Simulation summary

Li2AgBi (space group Cmcm) by PBE => volumetric mass density 6.295 g/cm3, ⟨dNN⟩ 2.846 Å, a 8.241 Å, unit cell dimension b 7.600 Å, unit cell dimension c 5.571 Å, average nearest-neighbor distance at the 10-coordinate Bi site 3.013 Å
TaCo2 (space group Fd-3m) by PBEsol => volumetric mass density 13.57 g/cm3, ⟨dNN⟩ 2.482 Å, a 6.638 Å, average nearest-neighbor distance at the 16-coordinate Ta site 2.783 Å; vs measured: a = 6.72 Å (MgCu2 type (C15)); TaCo2 (α, MgZn2 type, P63/mmc): density 12.73 g/cm³ (X-ray density, X-ray diffraction)
Y2WO6 (space group Cmce) by r2SCAN => volumetric mass density 6.509 g/cm3, ⟨dNN⟩ 2.025 Å, a 5.391 Å, unit cell dimension b 16.19 Å, unit cell dimension c 5.350 Å, average nearest-neighbor distance at the 5-coordinate Y site 2.224 Å; vs measured: Y2WO6 (P21/m): density 6630 kg/m³
Pt2Si (space group P6_3/mmc) by PBE => volumetric mass density 15.21 g/cm3, ⟨dNN⟩ 2.521 Å, a 4.090 Å, mean first-shell distance at the Pt site 2.832 Å; vs measured: Pt2Si (α, ZrH2 type, I4/mmm): density 15.196 g/cm³ (at 34 at.% Si, X-ray density)
CdP2O6 (space group C2/m) by PBEsol => volumetric mass density 4.918 g/cm3, ⟨dNN⟩ 1.710 Å, a 8.560 Å, unit cell dimension b 3.484 Å, unit cell dimension c 6.841 Å, interaxial angle β in the conventional cell 116.5 deg; vs measured: CdP2O6 (orthorhombic, P212121): density 3.88 g/cm³ (X-ray diffraction)
Sn (space group Imma) by PBE => volumetric mass density 6.949 g/cm3, ⟨dNN⟩ 3.075 Å, a 5.721 Å, unit cell dimension b 6.133 Å, unit cell dimension c 3.234 Å, average nearest-neighbor distance at the 6-coordinate Sn site 3.163 Å; vs measured: Sn (A5, I41/amd): density 7.3 g/cm³ (298 K)
Y2GaAlN4 (space group Imma), ordered Imma structure with 62% unlike-atom pairs by PBEsol => volumetric mass density 5.793 g/cm3, ⟨dNN⟩ 2.199 Å, a 6.507 Å, unit cell dimension b 9.047 Å, unit cell dimension c 6.439 Å
BaGeO3 (space group P6_3mc) by PBEsol => volumetric mass density 6.077 g/cm3, ⟨dNN⟩ 2.090 Å, a 5.732 Å, unit cell dimension c 4.955 Å, shortest Ba nearest-neighbor distance 2.792 Å; vs measured: BaGeO3 (hexagonal): density 4.73 g/cm³
Pd2Si (space group Fm-3m), ε_biax = +1% in the (001) plane by PBEsol => volumetric mass density 8.819 g/cm3, ⟨dNN⟩ 2.452 Å, shortest Pd–neighbor distance in the first coordination shell 2.452 Å, maximum first-shell Pd–neighbour separation r_max 2.452 Å, relative change in the (001) interplanar spacing -1.894 %; vs measured: unstrained Pd2Si (Fe2P type, P-62m): density 9.589 g/cm³ (X-ray density)
Mg3Mn (space group Pm-3m) by PBEsol => volumetric mass density 2.768 g/cm3, ⟨dNN⟩ 3.005 Å, a 4.249 Å, average nearest-neighbor distance at the 12-coordinate Mg site 3.005 Å
ZnCuRh4O8 (space group F-43m) by PBE => volumetric mass density 6.951 g/cm3, ⟨dNN⟩ 2.039 Å, a 8.612 Å, average nearest-neighbor distance at the 4-coordinate Cu site 2.053 Å
Cd2C (space group Fm-3m) by PBEsol => volumetric mass density 8.100 g/cm3, ⟨dNN⟩ 2.508 Å, a 5.791 Å, average nearest-neighbor distance at the 4-coordinate Cd site 2.508 Å
Ge3S4Se2 (space group P-3m1) by PBE+D3(BJ) => volumetric mass density 4.576 g/cm3, ⟨dNN⟩ 2.468 Å, a 3.469 Å, unit cell dimension c 17.55 Å, average nearest-neighbor distance at the 6-coordinate Ge site 2.469 Å
Li2InPb (space group Fm-3m) by PBE => volumetric mass density 6.602 g/cm3, ⟨dNN⟩ 3.016 Å, a 6.966 Å, average nearest-neighbor distance at the 8-coordinate In site 3.016 Å
Co2AgSn (space group Fm-3m) by PBE (remark: not the ground state) => volumetric mass density 9.736 g/cm3, ⟨dNN⟩ 2.672 Å, a 6.171 Å, average nearest-neighbor distance at the 8-coordinate Co site 2.672 Å
InB3N4 (space group Pmm2) by rev-vdW-DF2 => volumetric mass density 3.700 g/cm3, ⟨dNN⟩ 1.527 Å, a 2.690 Å, unit cell dimension b 6.612 Å, unit cell dimension c 5.129 Å, average nearest-neighbor distance at the 3-coordinate In site 1.889 Å
YAlAs2 (space group P4/mmm) by PBEsol => volumetric mass density 5.068 g/cm3, ⟨dNN⟩ 2.772 Å, a 3.921 Å, unit cell dimension c 5.665 Å, average nearest-neighbor distance at the 6-coordinate Y site 2.792 Å
ordered Ta1.5Nb0.5S5 (space group Pm) by PBE => volumetric mass density 4.569 g/cm3, ⟨dNN⟩ 2.368 Å, a 4.859 Å, unit cell dimension b 4.761 Å, unit cell dimension c 15.03 Å, interaxial angle β in the conventional cell 90.01 deg
ZrTaSi2 (space group P2_1/m) by PBEsol => volumetric mass density 8.501 g/cm3, ⟨dNN⟩ 2.536 Å, a 5.131 Å, unit cell dimension b 3.760 Å, unit cell dimension c 6.651 Å, interaxial angle β in the conventional cell 91.38 deg
AsSbSeTe2 (space group Cm) by PBE+D3(BJ) => volumetric mass density 6.450 g/cm3, ⟨dNN⟩ 2.848 Å, a 19.25 Å, unit cell dimension b 4.067 Å, unit cell dimension c 7.041 Å, interaxial angle β in the conventional cell 97.26 deg
HgTe (space group F-43m) by PBE => volumetric mass density 7.389 g/cm3, ⟨dNN⟩ 2.883 Å, a 6.657 Å, average nearest-neighbor distance at the 4-coordinate Hg site 2.883 Å; vs measured: density 8.12 g/cm³ (zincblende, 300 K), a = 6.43 Å (zincblende, 298 K)
La2BiAlO6 (space group R-3) by PBE => volumetric mass density 7.156 g/cm3, ⟨dNN⟩ 2.084 Å, a 5.958 Å, unit cell dimension c 13.81 Å, average nearest-neighbor distance at the 6-coordinate Bi site 2.374 Å
GeScSb3Te7 (space group P3m1) by rev-vdW-DF2 => volumetric mass density 6.120 g/cm3, ⟨dNN⟩ 2.978 Å, a 4.255 Å, unit cell dimension c 23.82 Å, average nearest-neighbor distance at the 6-coordinate Sc site 2.957 Å
L12 FePt3 by PBEsol (remark: not the ground state) => volumetric mass density 18.55 g/cm3, ⟨dNN⟩ 2.728 Å, a 3.857 Å, average nearest-neighbor distance at the 12-coordinate Fe site 2.728 Å; vs measured: density 18.41 g/cm³ (isoferroplatinum, calculated from X-ray cell), a = 3.866 Å (X-ray powder diffraction)